Experiment gives unstrained YPt2B2C (LuNi2B2C type, I4/mmm) a band gap of 0 eV (a metal, no gap). Within HISS+SOC, tetragonal YPt2B2C (space group I4/mmm) (+2% uniaxial deformation along [001], cell otherwise fixed) is found to have a calculated bandgap of 0.00 eV. tetragonal LiNbWO6 (space group P-42_1m) was studied in r²SCAN, where its calculated bandgap equals 2.85 eV. Measurements on RbYS2 (R-3m) find a band gap of 4.04 eV (doped, band edge in photoluminescence excitation). rhombohedral RbYS2 (space group R-3m) was studied in GLLB-SC, where its calculated bandgap equals 4.57 eV. orthorhombic BaPbBi2 (space group Cmcm) (fixed BaSnBi2 cell) was studied in LDA, where its calculated bandgap equals 0.00 eV. Within WC, rhombohedral In2Al3AsP4 (space group R3m) ((0001) in-plane biaxial strain of +0.8%) is found to have a calculated bandgap of 0.87 eV. monoclinic Mn2MoSeTe5 (space group Cm) was studied in rVV10 (remark: doubtful), where its calculated bandgap equals 0.00 eV. BaIr2BAs (space group I4mm) (+3.6% shear strain between [110] and [001]) was studied in HSE, where its calculated bandgap equals 0.00 eV. Within GGA-PBEsol, rhombohedral Pb2Zn2SSe3 (space group R3m) is found to have a calculated bandgap of 0.36 eV. Within HSE, orthorhombic TaGeW2Si2 (space group Amm2) (fixed HfGeW2Si2 cell) is found to have a calculated bandgap of 0.00 eV. Within r²SCAN, tetragonal AgCuZnGeTe4 (space group I-4) ((001) in-plane biaxial strain of -1%) is found to have a calculated bandgap of 0.00 eV. Within HSE, orthorhombic Cd2LuPt (space group Cmcm) (fixed Cd2LaPt cell) is found to have a calculated bandgap of 0.00 eV. Within HSE, triclinic AgGaClBr3 (space group P1) is found to have a calculated bandgap of 4.20 eV. orthorhombic ZrRu6Si5 (space group Cmmm) was studied in HSE03, where its calculated bandgap equals 0.00 eV. monoclinic Ag2ZnSnSTe3 (space group Cm) ((001) in-plane biaxial strain of -2%) was studied in HSE, where its calculated bandgap equals 0.46 eV. monoclinic HfSn2S6 (space group C2/m) was studied in rev-vdW-DF2, where its calculated bandgap equals 0.49 eV. In the lab, NaNbO3 (cubic perovskite, Pm-3m) at ambient pressure shows a band gap of 3.29 eV. Within SCAN0, cubic perovskite NaNbO3 (4 GPa) is found to have a calculated bandgap of 4.13 eV. Within r²SCAN, rhombohedral CaIn2GeO6 (space group R-3) (ordered R-3 structure with 20% unlike-atom pairs) is found to have a calculated bandgap of 2.33 eV. trigonal PdCu2Te6 (space group P-31m) was studied in r²SCAN, where its calculated bandgap equals 0.00 eV. Within MS-B86bl, tetragonal Y2Hg2In (space group P4/mbm) is found to have a calculated bandgap of 0.00 eV. C2H5N7O4 (space group P21/c) (at 1.5 GPa) was studied in HSE06+D3(BJ), where its calculated bandgap equals 3.39 eV. rhombohedral AgI3 (space group R-3m) (1.5 GPa) was studied in GGA-PBEsol, where its calculated bandgap equals 0.00 eV. When GeO2 (rutile, P42/mnm) is measured, the band gap is 4.68 eV. GeO2 (space group Pbca) was studied in DD-r2SCANH, where its calculated bandgap equals 5.12 eV. BaCoRhP2 (space group I-4m2) was studied in LDA, where its calculated bandgap equals 0.00 eV. Within AK13, monoclinic HfZrO6 (space group Pm) is found to have a calculated bandgap of 4.27 eV. Within GGA-PBEsol, MgIn2SiTeSe3 (space group Cm) is found to have a calculated bandgap of 0.00 eV. Within HSEsol, triclinic ZnTl3AsSe4 (space group P1) ((001) in-plane biaxial strain of -1%) is found to have a calculated bandgap of 0.64 eV. trigonal Cd2Hg2STe3 (space group P3m1) ((0001) in-plane biaxial strain of +1%) was studied in r2SCAN+D4+SOC, where its calculated bandgap equals 0.00 eV. As measured, CoSn (P6/mmm) has a band gap of 0 eV (metallic, no gap). Within SG4, monoclinic CoSn (space group C2/m) is found to have a calculated bandgap of 0.00 eV. Within WC, rhombohedral RbAuF6 (space group R-3) ((0001) in-plane biaxial strain of +1%) is found to have a calculated bandgap of 2.42 eV. Within r²SCAN, trigonal Ni2PtAl3 (space group P3m1) ((10-10) in-plane biaxial strain of +1%) is found to have a calculated bandgap of 0.00 eV. Within GW (G₀W₀@HSE06), monoclinic Sn2HfF8 (space group C2/m) ((001) in-plane biaxial strain of +1.5%) is found to have a calculated bandgap of 6.97 eV. Within HSE, SnHg3Se2Te2 (space group Cmm2) is found to have a calculated bandgap of 0.41 eV.